Calculated properties

With SCAN, we obtain for a neutral Ga-on-Al antisite (next to 4 N) in GaAlNAs (space group P3m1) (32-atom cell) a DOS within ~0.4 eV of EF of 0.084 states/eV per atom.

Calculations on AgGaO2 (space group P3m1) with LDA yield a min. optical phonon freq. at Γ (imag. as negative) of 12.34 1/cm.

Calculations on a 2D form of MgO4Sn3 (space group No. 107) (2 monolayers) with PBEsol+D3 yield a cleavage energy Ecl of 0.69 J m-2.

With PBE+D3(BJ), we obtain for a sheet of BiTeI (space group P3m1) (3 layers) a cleavage energy Ecl of 0.34 J m-2.

With HSE06@PBE, we obtain for perovskite magnesium metagermanate (space group No. 62) a calculated energy gap of 4.60 eV. Measurements on MgGeO3 (Pbca) find an optical gap of 5.68 eV (polycrystal, 295 K, diffuse reflectance).

With PBEsol, we obtain for a (010)-oriented N5Sc3Y2 surface (space group No. 71) (film thickness 7.0 Å) a CBM depth below vacuum of 3.25 eV.

With r2SCAN, we obtain for P(Ge) in GeSi5 (space group No. 2) (1 out of 4) a calculated largest energy gap near the Fermi level of 0.596 eV and a calculated gap between the highest occupied and lowest unoccupied levels of 0.000 eV.

Calculations on Al3Nb3N8 (space group P-6) with SevenNet-l3i5 (machine-learned potential) yield an elastic tensor component C44 of 34.49 GPa, an ω_max(Γ) of the simulation cell of 895.7 1/cm, a Poisson's ratio νH in the Hill approximation of 0.386, a polycrystalline longitudinal sound velocity of 6.770 km s⁻¹, a transverse wave speed cT in a polycrystalline solid of 2.923 km s⁻¹ and a Debye temperature ΘD from the average sound velocity of 404.4 K.

Calculations on V(Mg)^0 in H2MgMoO5 (space group No. 2) (pure-element reservoirs, 36-atom supercell) with r2SCAN (remark: doubtful: it includes the strain energy of another functional's geometry) yield an E_form of 9.63 eV.

Calculations on a (0001)-oriented α-quartz silicon(IV) oxide surface (film thickness 5.4 Å) with PBEsol yield a CBM depth below vacuum of 4.74 eV. Measurements on SiO2 (amorphous) find an electron affinity of 0.9 eV (300 K, approximate).

Calculations on a (010)-oriented AlAs3Ga2 surface (space group No. 44) (film thickness 18.1 Å) with optB88-vdW (remark: doubtful: it includes the strain energy of another functional's geometry) yield an E_surf of 0.74 J m-2.

Calculations on Au5Cu3 (space group No. 139) with PBEsol yield a length of lattice vector a of 5.619 Å and a c-axis lattice parameter of 7.614 Å.

With PBEsol, we obtain for V(N)^0 in δ-hafnium(III) nitride (32 atoms per supercell) a mean radial shift ⟨Δr⟩ of the defect's first neighbours (negative if inward) of 0.003 Å and a maximum atomic displacement in the host lattice of 0.023 Å.

With PBEsol, we obtain for the (001) surface of Co2CuAl (space group C2/c) (8.3 Å film) a mean nearest-neighbour distance of 2.408 Å, a slab thickness between the outermost nuclei of 6.726 Å and a smallest interatomic separation of 2.347 Å.

Calculations on S(C) (next to 5 Ta and 1 Ti) in C4Ta3Ti (space group No. 12) (12.5% S doping) with WC yield a DOS within ~0.4 eV of EF of 0.284 states/eV per atom.

With PBEsol, we obtain for MgO3Zn2 (space group No. 156) an atomic volume of 11.8 A^3/atom.

With PET-OMAD-S+D3(BJ) (machine-learned potential), we obtain for a sheet of BiSbSe3 (space group R3m) (1 layer) a formation energy per atom of -0.20 eV atom⁻¹.

With RPBE, we obtain for a (11-20)-oriented C2SiTa surface (space group No. 186) (film thickness 8.0 Å) a calculated energy gap of 0.00 eV.

With PBEsol, we obtain for Cu3PdSi2Zr3 (space group No. 189) a DOS within ~0.4 eV of EF of 0.497 states/eV per atom and a mixing enthalpy with respect to P31m Zr3Cu4Si2 and P31m Zr3Pd4Si2 of 21.79 meV/atom.

With PBE+D3(BJ), we obtain for P substituting for Se (site 3 of 3) in TiSn2Se6 (space group P-3m1) (1 in 24) (remark: doubtful) a total magnetization of the cell of 1.036 μ_B and a highest spin moment of any atom of 0.059 μ_B.

Calculations on LaTh3Zn2 (space group No. 42) with r2SCAN yield an atomic volume of 27.2 A^3/atom.

Calculations on Te(i)^0 in NiPtTe2 (space group No. 160) (pure-element reservoirs, 28-atom supercell) with MACE-MPA-0 (machine-learned potential) (remark: doubtful: it includes the strain energy of another functional's geometry) yield an E_form of 1.32 eV.

Calculations on the (10-10) surface of wurtzite InP (space group P63mc) (10.8 Å film) with PBEsol yield an E_vac − E_VBM of 5.15 eV. Experiment gives InP (F-43m) an ionisation energy of 5.7 eV (photoemission threshold).

Calculations on HgMgTe3Zn (space group No. 156) with PBEsol yield a length of lattice vector a of 4.477 Å, a c-axis lattice parameter of 11.03 Å, a volumetric mass density of 5.836 g/cm3, a mean nearest-neighbour distance of 2.720 Å and a smallest interatomic separation of 2.641 Å.

Calculations on In2AlSb2As (space group Imm2) with HSE06 yield a calculated energy gap of 0.79 eV.

With PBEsol, we obtain for Pt(i)^0 in moncheite (platinum ditelluride) (27 atoms per supercell) a DOS within ~0.4 eV of EF of 0.438 states/eV per atom.

Calculations on a (11-20)-oriented ordered Sn0.25Ge0.75 surface (space group No. 160) (H-terminated 4.2 Å slab) with r2SCAN+rVV10 yield an E_vac − E_VBM of 5.04 eV.

With r2SCAN, we obtain for BaCd2P2 (space group No. 164) a length of lattice vector a of 4.426 Å, a c-axis lattice parameter of 7.601 Å, a volumetric mass density of 5.461 g/cm3, a mean nearest-neighbour distance of 2.789 Å and a smallest interatomic separation of 2.670 Å. Experimentally, it has a = 4.402 Å (powder, Guinier X-ray diffraction).

With HSE06@PBE, we obtain for the (100) surface of SnSi3 (space group Pmn21) (6.0 Å film, hydrogen-capped) a calculated energy gap of 2.04 eV.

Calculations on a (11-20)-oriented MoN2Ti surface (space group No. 187) (film thickness 4.3 Å) with r2SCAN+rVV10 yield a vacuum work function of 3.93 eV.

Calculations on a 2D form of 2H-molybdenum(IV) telluride (3 monolayers) with r2SCAN+rVV10 yield an E_vac − E_VBM of 5.00 eV. As measured, MoTe2 (P63/mmc) has an ionisation energy of 4.9 eV ((0001) face, photoemission).

With r2SCAN+D3(BJ), we obtain for a 2D form of 1T-SSeSn (5 monolayers) (remark: doubtful) an E_vac − E_VBM of 6.68 eV.